Calculated properties

crystal & symmetry & functional & remark & result & experiment \\
\hline
In2Al4PSb5 & P3m1 & B1WC & - & computed smallest direct gap 0.445 eV; median energy of the optical transitions 4.211 eV & - \\
hexagonal U3O8 & - & r2SCAN meta-GGA & doubtful & lowest optical phonon at the zone centre (negative if imaginary) 75.80 cm⁻¹ & - \\
GaAlO3 & R3m & HSE06 hybrid DFT & - & computed smallest direct gap 4.795 eV & GaAlO3 (alloy, R-3c): band gap = 6.45 eV (film, XPS energy-loss onset) \\
V2Pd3Pt3 & Fmmm & r2SCAN meta-GGA & - & formation energy -0.4 eV/atom & - \\